DFT results

* A15 Nb3Sn (Pm-3n): r²SCAN volume 18.7 Å³/atom; vs measured: volume = 18.42 Å³/atom (diffraction)